[DFT (LDA)] SeOF2 (P1, no. 1), at 3 GPa: calculated band gap = 2.76 eV
[DFT-HSE06] ordered In0.75Al0.25P0.75As0.25 (Amm2, no. 38): calculated band gap = 1.68 eV
[DFT-r2SCAN] FeSi-type RuSi (P213), +1.5% uniaxial strain along [001]: calculated band gap = 0.21 eV [experimental value: unstrained RuSi (P213): band gap 0.31 eV (activated resistivity)]
[DFT-r2SCAN] TaNi2Ge3 (P4/mmm): calculated band gap = 0.00 eV